Computed values

When zirconium silicate (#65) is calculated with GW (G0W0 from PBEsol), the calculated band gap is 3.21 eV. Measurements on ZrSiO4 (body-centred tetragonal, I41/amd) find a band gap of 6.5 eV (approximate experimental value).

When silver carbonate (#12) (at 7.5 GPa) is calculated with PBE, the calculated band gap is 0.17 eV. As measured, Ag2CO3 (monoclinic, P21/m) at ambient pressure has a band gap of 2.36 eV (powder, UV-vis diffuse reflectance).

We ran GLLB-SC on ordered Ga0.5Al0.5N (#156) (+0.5% biaxial strain parallel to (0001)) and found that its calculated band gap is 4.53 eV.

We ran HSE06@PBE on a sheet of InSe (-1.6% uniaxial strain in its plane, at right angles to a shortest lattice vector) and found that its calculated band gap is 2.12 eV.

We ran GFN1-xTB (tight binding) on ordered Si0.5Ge0.5 (#8) and found that its calculated band gap is 0.27 eV. Experiment gives Si0.5Ge0.5 (alloy, amorphous) an optical gap of 1.45 eV (film, hydrogenated a-Si,Ge:H, about 50 at.% Ge, glow discharge, Tauc plot).

We ran PBE on PdRu (P4/mmm) (on the lattice of NiRu) and found that its calculated band gap is 0.00 eV.

When Ce2CoAgIn (#26) (-1% biaxial strain parallel to (100)) is calculated with PBE, the calculated band gap is 0.00 eV.

When ordered MoS1.5Te0.5 (#156) (+1.5% strain applied along the [0001] axis) is calculated with GW (G0W0 from PBE), the calculated band gap is 0.86 eV.

We ran B3LYP on CdHgSSe (#156) and found that its calculated band gap is 1.00 eV.

We ran PBE on MnP-type nickel monosilicide (#62) (-2% strain applied along the [001] axis) and found that its calculated band gap is 0.00 eV. As measured, unstrained NiSi (Pnma) has a band gap of 0 eV (metallic, no gap).

When Ga7As3Sb4 (#8) is calculated with LDA, the calculated band gap is 0.00 eV.

We ran PBE0@PBE on ordered Hf0.5Zr0.5O2 (#115) (+1% biaxial strain parallel to (001)) and found that its calculated band gap is 6.83 eV.

We ran r2SCAN on LiGaTaP3 (Ama2) (on the lattice of LiAlTaP3) (remark: doubtful: it relaxed to a cell whose proportions differ from the given one's by over 8%) and found that its calculated band gap is 0.00 eV.

When InGa2PSb2 (#44) (uniaxial strain ∥ [100]: +2.4%, transverse dimensions constant) is calculated with PBEsol+D3(BJ), the calculated band gap is 0.00 eV.

We ran PBEsol on Hf3Ta3BC5 (#8) (+1.6% biaxial strain parallel to (001)) and found that its calculated band gap is 0.00 eV.

When GaAlO3 (#8) (-4.5% (001) biaxial strain, out-of-plane dimension fixed) is calculated with HSE06@PBE, the calculated band gap is 5.82 eV. Experimentally, GaAlO3 (alloy, R-3c) has a band gap of 6.45 eV (film, XPS energy-loss onset).

We ran PBEsol on KNaWCl6 (F-43m) and found that its calculated band gap is 0.00 eV.

We ran TPSS on HfSn3S8 (#12) (+0.5% biaxial strain parallel to (100)) and found that its calculated band gap is 0.64 eV.

When an atomically thin sheet of SnBiSbTe4 is calculated with r2SCAN, the calculated band gap is 0.87 eV.

When ordered Sn0.25Si0.75 (#115) (-1.5% biaxial strain parallel to (001)) is calculated with PBE0, the calculated band gap is 1.38 eV.

When Sr2SnTiO6 (#225) is calculated with r2SCAN+rVV10, the calculated band gap is 3.57 eV.

We ran r2SCAN on a sheet of HfSnS2Se2 (+2% uniaxial strain in its plane, at right angles to a shortest lattice vector, other dimensions held) (remark: doubtful: the gap is so narrow that the bands may be crossed or inverted) and found that its calculated band gap is 0.10 eV.

When ordered W0.25Mo0.75Te2 (#25) (+0.8% biaxial strain parallel to (010)) is calculated with HSE06@PBE, the calculated band gap is 1.08 eV.

When Sn3GeSi2N8 (#6) (+1.5% (100) biaxial strain, out-of-plane dimension fixed) is calculated with PBE0@PBE, the calculated band gap is 3.10 eV.